Benchmark for C6H16FeN2O6P2 (P-1)

Volume
- measured: 9.87 Å³/atom (183 K, diffraction)
- calculated, r2SCAN+rVV10: 9.19 Å³/atom